At the r²SCAN level, Ti3Cu2O(211) surface in P4132 shows a surface energy of 2.04 J/m².
At the r2SCAN+U level, FeTe6O13 in R-3 shows a largest atomic moment of 3.48 μB, a magnetisation of 0.00 T and a lead of parallel spins over the best other order of -4 meV per magnetic atom.
According to r2SCAN+U, Cr2Ta2O11 in P21/m has a bulk modulus of 36 GPa.
According to r²SCAN, Ti5Ru(40-1) surface in C2/m has a surface energy of 2.20 J/m².
According to Boltzmann equation in r2SCAN, Ag3TaS4 in P-43m has a share of the lattice thermal conductivity that is tunnelling between modes at 300 K by the Boltzmann equation in r2SCAN of 4.28 %, a ratio of the best direction's lattice thermal conductivity to the worst's at 300 K by the Boltzmann equation in r2SCAN of 1.00, a lattice thermal conductivity in its worst direction at 300 K by the Boltzmann equation in r2SCAN of 2.18 W/(m K), a mean width of the phonons, as a share of their frequency, at 300 K by the Boltzmann equation in r2SCAN of 6.13 %, a mean lattice thermal conductivity at 300 K by the Boltzmann equation in r2SCAN of 2.18 W/(m K) and a mean lattice thermal conductivity in r2SCAN at 300 K in grains of 50 nm of 0.9 W/(m K).
At the r²SCAN level, ordered In0.5Al0.5N in Pna21 shows a density of 5.54 g/cm³, an energy above competing phases of 14 meV/atom and a cohesive energy of 4.74 eV/atom.
At the r²SCAN level, the (010) surface of Sr2ScNbO6 in P21/c shows a surface energy of 1.32 J/m².
At the r2SCAN+U+rVV10 level, MgNiF6 in R-3 (temperature: 300, grain: 20) shows a lattice thermal conductivity in its best direction at 300 K by the Boltzmann equation in r2SCAN+U of 13.92 W/(m K), a mean lattice thermal conductivity with one isotope of each element at 300 K by the Boltzmann equation in r2SCAN+U of 11.47 W/(m K), a share of the heat-carrying phonons' scattering that is by four-phonon collisions at 300 K by the Boltzmann equation in r2SCAN+U of 8.6 %, a free path beyond which half of the heat is carried at 300 K by the Boltzmann equation in r2SCAN+U of 38.4 nm, a lattice thermal conductivity along a at 300 K by the Boltzmann equation in r2SCAN+U of 10.13 W/(m K) and a lattice thermal conductivity along b at 300 K by the Boltzmann equation in r2SCAN+U of 10.13 W/(m K).
According to r²SCAN, Co2TiGe in Fm-3m has a density of 8.10 g/cm³, an energy above competing phases of -50 meV/atom, a cohesive energy of 5.01 eV/atom and a states at Fermi level of 0.20 per eV per atom.
According to r2SCAN+rVV10, Fe5Co2 in R-3m has an energy of formation of -0.15 eV per atom.
According to r2SCAN, from the Fermi surface, 2H-NbSe2 in P63/mmc has a mean plasma frequency of 3.03 eV. When it is measured, the plasma energy is 2.71 eV (in the basal plane, conductivity sum rule to 8).
According to HSE, CaB2O4 in Pbcn (no spin) has a computed band gap of 7.02 eV.
At the r²SCAN level, Ca2GaN in Cmcm shows an energy of formation of -0.78 eV per atom.
At the spin-polarised G₀W₀@r2SCAN (with PBEsol+U's spin-orbit coupling added) level, CaVO2 in R-3m (start: r²SCAN) shows a band gap by G0W0 from r2SCAN with spin-orbit coupling of 2.87 eV, a splitting of the conduction edge between the spins by G0W0 from r2SCAN with spin-orbit coupling of 0.00 eV and a margin from the conduction edge up to the lowest empty d level by G0W0 from r2SCAN with spin-orbit coupling of 0.06 eV.
According to HSE06 with spin-orbit coupling where it matters, at 300 K, In3SbTe3 in Cm (carriers: electrons) has a density-of-states mass of the electrons in HSE06 of 0.10 mₑ.
At the r²SCAN level, SrZn2Sb2(10-13) surface in P-3m1 shows a surface energy of 0.47 J/m².
At the HSE06, on the structure from r2SCAN, of the electrons alone, at long wavelengths level, ordered Sr0.5Ca0.5O2 in C2 shows a birefringence in HSE06 of 0.145 and a refractive index in HSE06 of 1.714.
At the GGA-PBEsol level, Y3Sn in Pm-3m shows a bulk modulus of 57 GPa.
According to HSE, ZnO has a net moment of 0.00 μB per atom. In experiments on ZnO (P63mc), the saturation moment per atom is 0.0045 μB (298 K, defect-induced, 480 nm sputtered oxygen-tuned film; thicker films diamagnetic, SQUID magnetometry).
According to r²SCAN, Ca3NiGe3(20-1) surface in C2/m (NM calculation) has a work function of 2.40 eV.
At the r²SCAN level, YAlO3(001) surface in Pnma shows a surface energy of 1.81 J/m².
According to r²SCAN, the (30-2) surface of CdAl4P4Se in Cm has a surface energy of 0.86 J/m².
According to strained cells' stresses (r2SCAN+rVV10), stannite Cu2CdSiTe4 in I-42m (temperature: 600, carriers: electrons, doping: 19) has a longitudinal modulus, as AMSET was given it of 88 GPa.
According to the Boltzmann equation for a metal (r2SCAN, scaled by Ziman's formula, with PBEsol's spin-orbit correction), ZrTa3C4 in I4/mmm has a phonon-limited resistivity at 77 K by Ziman's formula in r2SCAN, with any correction for spin-orbit coupling of 3.43 μΩ cm.
At the r²SCAN level, defect chalcopyrite HgAl2S4 shows an energy of formation of -0.99 eV per atom.
At the r²SCAN level, Cr3Te4 in C2/m shows a bulk modulus of 53 GPa. In experiments on it, the bulk modulus is 43 GPa (powder, synchrotron XRD in diamond anvil cell to 30 GPa).
According to Boltzmann equation in r2SCAN, MnTi3Se6 in R-3 (remark: without scattering by electrons or spins) has a ratio of the best direction's lattice thermal conductivity to the worst's at 300 K by the Boltzmann equation in r2SCAN of 2.03, a lattice thermal conductivity in its worst direction at 300 K by the Boltzmann equation in r2SCAN of 1.53 W/(m K) and a mean lattice thermal conductivity in r2SCAN at 300 K of 2.59 W/(m K).
At the G0W0 with the Bethe-Salpeter equation (from r2SCAN) level, cristobalite-type BAsO4 shows an energy of the lowest direct exciton by G0W0 and the Bethe-Salpeter equation of 7.26 eV and a computed binding energy of the exciton that the optical gap counts of 1.45 eV.
According to r2SCAN+U+rVV10, Ga2VO4 in Imma has a net moment of 0.00 μB per atom.
At the r²SCAN level, Sr2Ca2Bi2O in I4/mmm shows a density of 5.69 g/cm³, an energy above competing phases of -54 meV/atom and a cohesive energy of 3.94 eV/atom.
At the r2SCAN+rVV10 level, ordered Cd0.75Zn0.25Se in I-42m shows a lattice thermal conductivity along a at 300 K by the Boltzmann equation in r2SCAN of 4.83 W/(m K), a lattice thermal conductivity along b at 300 K by the Boltzmann equation in r2SCAN of 4.83 W/(m K), a lattice thermal conductivity along c at 300 K by the Boltzmann equation in r2SCAN of 4.44 W/(m K), a free path beyond which half of the heat is carried at 300 K by the Boltzmann equation in r2SCAN of 129.7 nm, a mean lattice thermal conductivity with one isotope of each element at 300 K by the Boltzmann equation in r2SCAN of 4.76 W/(m K) and a share of the heat-carrying phonons' scattering that is by four-phonon collisions at 300 K by the Boltzmann equation in r2SCAN of 26.0 %.
At the r²SCAN level, RbEr2CuS4 in Cmcm shows a shear modulus of 36 GPa and a Young's modulus of 91 GPa.